Computed values

At the r2SCAN+rVV10 level, Ba2Ca2Bi2O [I4/mmm, no. 139] shows a bulk/shear modulus ratio of 1.53, a longitudinal sound velocity of 3.62 km/s, a shear wave velocity of 2.14 km/s, a mean acoustic wave velocity of 2.37 km/s, a Debye characteristic temperature of 225 K and a κph,min of 0.45 W/(m·K).
At the r2SCAN level, Ba2Au4Zn3Al [P-4m2, no. 115] (remark: metallic, and in good metals electrons carry most of the heat) shows a bulk/shear modulus ratio of 4.54, a longitudinal sound velocity of 3.02 km/s, a shear wave velocity of 1.24 km/s, a mean acoustic wave velocity of 1.41 km/s, a Debye characteristic temperature of 148 K and a κph,min of 0.38 W/(m·K).
According to r2SCAN+U, Ba3MnNb2O9 [P-3m1] has a bulk/shear modulus ratio of 1.84, a longitudinal sound velocity of 6.26 km/s, a shear wave velocity of 3.51 km/s, a mean acoustic wave velocity of 3.91 km/s, a Debye characteristic temperature of 482 K and a κph,min of 1.3 W/(m·K).
At the r2SCAN level, Sc2RhSi3 [P63/mmc, no. 194] (remark: metallic, and in good metals electrons carry most of the heat) shows a bulk/shear modulus ratio of 1.70, a longitudinal sound velocity of 6.95 km/s, a shear wave velocity of 3.99 km/s, a mean acoustic wave velocity of 4.43 km/s, a Debye characteristic temperature of 515 K and a κph,min of 1.3 W/(m·K).
According to r2SCAN+rVV10, Sr4SnTe5 [I4] has a bulk/shear modulus ratio of 1.63, a longitudinal sound velocity of 3.59 km/s, a shear wave velocity of 2.08 km/s, a mean acoustic wave velocity of 2.31 km/s, a Debye characteristic temperature of 208 K and a κph,min of 0.39 W/(m·K).
At the r2SCAN level, Hf2IrGe [P21/m, no. 11] (remark: metallic, and in good metals electrons carry most of the heat) shows a bulk/shear modulus ratio of 2.34, a longitudinal sound velocity of 4.17 km/s, a shear wave velocity of 2.18 km/s, a mean acoustic wave velocity of 2.43 km/s, a Debye characteristic temperature of 273 K and a κph,min of 0.67 W/(m·K).
According to r2SCAN, CrTiO4(SO4) [P1] has a bulk/shear modulus ratio of 1.81, a longitudinal sound velocity of 4.71 km/s, a shear wave velocity of 2.66 km/s, a mean acoustic wave velocity of 2.96 km/s, a Debye characteristic temperature of 359 K and a κph,min of 0.93 W/(m·K).
At the r2SCAN level, MgGa2O4 [R3m, no. 160] shows a bulk/shear modulus ratio of 2.09, a longitudinal sound velocity of 7.62 km/s, a shear wave velocity of 4.12 km/s, a mean acoustic wave velocity of 4.59 km/s, a Debye characteristic temperature of 630 K and a κph,min of 1.9 W/(m·K).
According to r2SCAN+rVV10, Cs3SbO4 [Pnma, no. 62] has a bulk/shear modulus ratio of 2.57, a longitudinal sound velocity of 3.12 km/s, a shear wave velocity of 1.58 km/s, a mean acoustic wave velocity of 1.77 km/s, a Debye characteristic temperature of 181 K and a κph,min of 0.41 W/(m·K).
According to r2SCAN+rVV10, Sn2P2Se6 [Pc, no. 7] has a bulk/shear modulus ratio of 1.59, a longitudinal sound velocity of 2.85 km/s, a shear wave velocity of 1.67 km/s, a mean acoustic wave velocity of 1.85 km/s, a Debye characteristic temperature of 185 K and a κph,min of 0.39 W/(m·K).
At the r2SCAN level, Mg5Au4Zn4 [I4/m, no. 87] (remark: metallic, and in good metals electrons carry most of the heat) shows a bulk/shear modulus ratio of 3.66, a longitudinal sound velocity of 3.66 km/s, a shear wave velocity of 1.64 km/s, a mean acoustic wave velocity of 1.85 km/s, a Debye characteristic temperature of 210 K and a κph,min of 0.56 W/(m·K).
At the r2SCAN level, ferroelectric RbH2PO4 [Fdd2, no. 43] shows a bulk/shear modulus ratio of 2.01, a longitudinal sound velocity of 3.98 km/s, a shear wave velocity of 2.18 km/s, a mean acoustic wave velocity of 2.43 km/s, a Debye characteristic temperature of 305 K and a κph,min of 0.83 W/(m·K).
According to r2SCAN+U, BiCr2SbO8 [Cmmm, no. 65] has a bulk/shear modulus ratio of 1.96, a longitudinal sound velocity of 7.08 km/s, a shear wave velocity of 3.90 km/s, a mean acoustic wave velocity of 4.35 km/s, a Debye characteristic temperature of 577 K and a κph,min of 1.6 W/(m·K).
At the r2SCAN level, HfZr2Pt9 [P4/mmm, no. 123] (remark: metallic, and in good metals electrons carry most of the heat) shows a bulk/shear modulus ratio of 2.15, a longitudinal sound velocity of 4.68 km/s, a shear wave velocity of 2.51 km/s, a mean acoustic wave velocity of 2.80 km/s, a Debye characteristic temperature of 330 K and a κph,min of 0.84 W/(m·K).
At the r2SCAN level, Sr2RhSn8 [P4/mmm] (remark: metallic, and in good metals electrons carry most of the heat) shows a bulk/shear modulus ratio of 1.85, a longitudinal sound velocity of 3.71 km/s, a shear wave velocity of 2.08 km/s, a mean acoustic wave velocity of 2.31 km/s, a Debye characteristic temperature of 232 K and a κph,min of 0.50 W/(m·K).
At the r2SCAN level, SmSF [P4/nmm, no. 129] shows a bulk/shear modulus ratio of 1.92, a longitudinal sound velocity of 5.41 km/s, a shear wave velocity of 3.00 km/s, a mean acoustic wave velocity of 3.34 km/s, a Debye characteristic temperature of 386 K and a κph,min of 0.95 W/(m·K).
According to r2SCAN, Ag3Bi3TiS8 [R-3m, no. 166] has a bulk/shear modulus ratio of 3.07, a longitudinal sound velocity of 3.78 km/s, a shear wave velocity of 1.80 km/s, a mean acoustic wave velocity of 2.03 km/s, a Debye characteristic temperature of 213 K and a κph,min of 0.51 W/(m·K).
At the r2SCAN level, CaFe2SiC [Cmcm] (remark: metallic, and in good metals electrons carry most of the heat) shows a bulk/shear modulus ratio of 1.73, a longitudinal sound velocity of 6.58 km/s, a shear wave velocity of 3.76 km/s, a mean acoustic wave velocity of 4.18 km/s, a Debye characteristic temperature of 522 K and a κph,min of 1.4 W/(m·K).
At the r2SCAN level, Mg2IrSb [P63/mmc, no. 194] (remark: metallic, and in good metals electrons carry most of the heat) shows a bulk/shear modulus ratio of 2.45, a longitudinal sound velocity of 4.53 km/s, a shear wave velocity of 2.33 km/s, a mean acoustic wave velocity of 2.61 km/s, a Debye characteristic temperature of 291 K and a κph,min of 0.72 W/(m·K).
According to r2SCAN, La2Mg12In7 [P-3] (remark: metallic, and in good metals electrons carry most of the heat) has a bulk/shear modulus ratio of 3.15, a longitudinal sound velocity of 3.87 km/s, a shear wave velocity of 1.83 km/s, a mean acoustic wave velocity of 2.06 km/s, a Debye characteristic temperature of 209 K and a κph,min of 0.49 W/(m·K).
At the r2SCAN level, Sc2Ni6P5 [I4/mmm, no. 139] (remark: metallic, and in good metals electrons carry most of the heat) shows a bulk/shear modulus ratio of 2.27, a longitudinal sound velocity of 6.80 km/s, a shear wave velocity of 3.58 km/s, a mean acoustic wave velocity of 4.01 km/s, a Debye characteristic temperature of 512 K and a κph,min of 1.4 W/(m·K).
According to r2SCAN, Ca2Ir4Ge3Sb [P-4m2, no. 115] (remark: metallic, and in good metals electrons carry most of the heat) has a bulk/shear modulus ratio of 3.38, a longitudinal sound velocity of 4.35 km/s, a shear wave velocity of 2.01 km/s, a mean acoustic wave velocity of 2.26 km/s, a Debye characteristic temperature of 253 K and a κph,min of 0.66 W/(m·K).
At the r2SCAN level, La2GaSi [P21/m, no. 11] (remark: metallic, and in good metals electrons carry most of the heat) shows a bulk/shear modulus ratio of 1.52, a longitudinal sound velocity of 4.42 km/s, a shear wave velocity of 2.62 km/s, a mean acoustic wave velocity of 2.90 km/s, a Debye characteristic temperature of 287 K and a κph,min of 0.60 W/(m·K).
At the r2SCAN level, bridgmanite (MgSiO3) [Pnma] shows a bulk/shear modulus ratio of 1.45, a longitudinal sound velocity of 11.0 km/s, a shear wave velocity of 6.57 km/s, a mean acoustic wave velocity of 7.27 km/s, a Debye characteristic temperature of 1077 K and a κph,min of 3.3 W/(m·K). As measured, MgSiO3 (Pnma) has a longitudinal speed of sound of 11.04 km/s (perovskite, 298 K, Brillouin scattering), a transverse speed of sound of 6.57 km/s (perovskite, 298 K, Brillouin scattering), a mean speed of sound of 7.272 km/s (300 K, Debye average from Brillouin data of Yeganeh-Haeri) and a Debye temperature of 1094 K (perovskite, from elastic constants, from room-temperature mean sound velocity).
At the r2SCAN level, LaPt2Si2 [P4/nmm, no. 129] (remark: metallic, and in good metals electrons carry most of the heat) shows a bulk/shear modulus ratio of 2.79, a longitudinal sound velocity of 4.60 km/s, a shear wave velocity of 2.27 km/s, a mean acoustic wave velocity of 2.54 km/s, a Debye characteristic temperature of 288 K and a κph,min of 0.73 W/(m·K).
At the r2SCAN level, Cu2AgAu6 [C2/m, no. 12] (remark: metallic, and in good metals electrons carry most of the heat) shows a bulk/shear modulus ratio of 6.88, a longitudinal sound velocity of 3.30 km/s, a shear wave velocity of 1.15 km/s, a mean acoustic wave velocity of 1.31 km/s, a Debye characteristic temperature of 154 K and a κph,min of 0.49 W/(m·K).
According to r2SCAN, Fe14CoGe [Cmmm, no. 65] (remark: metallic, and in good metals electrons carry most of the heat) has a bulk/shear modulus ratio of 2.33, a longitudinal sound velocity of 5.84 km/s, a shear wave velocity of 3.05 km/s, a mean acoustic wave velocity of 3.41 km/s, a Debye characteristic temperature of 446 K and a κph,min of 1.3 W/(m·K).
At the r2SCAN level, BaCrO4 [Cmcm, no. 63] shows a bulk/shear modulus ratio of 3.07, a longitudinal sound velocity of 4.02 km/s, a shear wave velocity of 1.91 km/s, a mean acoustic wave velocity of 2.15 km/s, a Debye characteristic temperature of 245 K and a κph,min of 0.64 W/(m·K).
At the r2SCAN+rVV10 level, InAlS2 [C2/m, no. 12] shows a bulk/shear modulus ratio of 1.57, a longitudinal sound velocity of 3.59 km/s, a shear wave velocity of 2.11 km/s, a mean acoustic wave velocity of 2.33 km/s, a Debye characteristic temperature of 240 K and a κph,min of 0.52 W/(m·K).
At the r2SCAN level, Zr3CoAl3Sn2 [P-62m, no. 189] (remark: metallic, and in good metals electrons carry most of the heat) shows a bulk/shear modulus ratio of 1.74, a longitudinal sound velocity of 5.55 km/s, a shear wave velocity of 3.17 km/s, a mean acoustic wave velocity of 3.52 km/s, a Debye characteristic temperature of 393 K and a κph,min of 0.93 W/(m·K).
At the r2SCAN level, Cr3Al2B2 [Cmmm, no. 65] (remark: metallic, and in good metals electrons carry most of the heat) shows a bulk/shear modulus ratio of 1.19, a longitudinal sound velocity of 8.16 km/s, a shear wave velocity of 5.14 km/s, a mean acoustic wave velocity of 5.65 km/s, a Debye characteristic temperature of 761 K and a κph,min of 2.1 W/(m·K).
At the r2SCAN level, BaYCu2O5 [P4/mmm] shows a bulk/shear modulus ratio of 2.03, a longitudinal sound velocity of 6.14 km/s, a shear wave velocity of 3.35 km/s, a mean acoustic wave velocity of 3.74 km/s, a Debye characteristic temperature of 481 K and a κph,min of 1.3 W/(m·K).